Calculated properties

We ran GFN1-xTB (tight binding) on Al₃GaAs₄ (space group No. 215) and found that its volume is 22.2 Å³/atom.
We ran DFT (PBE) on GaSn (space group No. 119) and found that its volume is 24.0 Å³/atom.
When Au₃Al₂GaTe₆ (space group No. 8) is calculated with DFT (PBE), the volume is 32.8 Å³/atom.
When orthorhombic ZnGeN2 (space group Pna21) is calculated with PET-OMAD-S (machine-learned potential), the volume is 11.3 Å³/atom. In experiments on ZnGeN2 (Pna21), the volume is 11.40 Å³/atom (diffraction).
When CdZnSeTe (space group No. 160) is calculated with PET-OMat-S (machine-learned potential), the volume is 29.7 Å³/atom.
We ran PET-MAD-S 1.6 (machine-learned potential) on Si₈GeC₇ (space group No. 6) and found that its volume is 11.8 Å³/atom.
We ran PET-MAD-S 1.6 (machine-learned potential) on ZrPtGe₂ (space group No. 31) and found that its volume is 18.0 Å³/atom.
We ran DFT (PBE) on Cd₃ZnSe₂S₂ (space group No. 25) and found that its volume is 26.2 Å³/atom.
When Cd₄S₃Te (space group No. 25) is calculated with Stillinger-Weber (force field), the volume is 26.9 Å³/atom.
When Al₂NP (space group No. 156) is calculated with PET-OMat-S (machine-learned potential), the volume is 15.2 Å³/atom.
We ran DFT (r2SCAN) on SnSiO₄ (space group No. 65) and found that its volume is 9.9 Å³/atom.
We ran DFT (r2SCAN) on bcc indium and found that its volume is 26.6 Å³/atom. Experimentally, In (I4/mmm) has a volume of 26.14 Å³/atom (diffraction).